{"formula": "pyrochlore In2Si2O7", "xc": "GGA-PBE", "V/N [Å3/atom]": 10, "experiment": "In2Si2O7 (C2/m): volume = 11.89 Å³/atom (300 K, diffraction)"}
{"formula": "NbTiReWS8", "sg": "No. 25", "xc": "PBE+D3(BJ)", "V/N [Å3/atom]": 18}
{"formula": "GaAs", "xc": "DFT-LDA", "V/N [Å3/atom]": 22, "experiment": "volume = 22.59 Å³/atom (diffraction)"}
{"formula": "AlN", "sg": "No. 194", "case": "P63/mmc before relaxation", "xc": "MACE-MPA-0 (machine-learned potential)", "V/N [Å3/atom]": 9, "experiment": "AlN (P63mc): volume = 10.43 Å³/atom (diffraction)"}
{"formula": "InP", "sg": "No. 166", "xc": "GGA-PBE", "V/N [Å3/atom]": 27, "experiment": "InP (F-43m): volume = 25.41 Å³/atom (diffraction)"}
{"formula": "Cd2SbTaAs4", "sg": "No. 25", "xc": "revTPSS", "V/N [Å3/atom]": 28}
{"formula": "β-Ta", "sg": "No. 136", "xc": "EAM (force field)", "V/N [Å3/atom]": 18, "experiment": "Ta (P-421m): volume = 18.44 Å³/atom (295 K, diffraction)"}
{"formula": "Sn4Cd2Se3Te3", "sg": "P2/m", "case": "at 4 GPa", "xc": "GGA-PBEsol", "V/N [Å3/atom]": 26}
{"formula": "Al4TeSeS2", "sg": "No. 42", "xc": "r²SCAN", "V/N [Å3/atom]": 25}
{"formula": "K3As5O9", "sg": "No. 157", "xc": "r²SCAN", "V/N [Å3/atom]": 20}
{"formula": "CrF3", "sg": "No. 167", "xc": "PBEsol+U", "V/N [Å3/atom]": 11}
{"formula": "AuNi3", "sg": "No. 47", "xc": "PET-OMat-S (machine-learned potential)", "V/N [Å3/atom]": 13}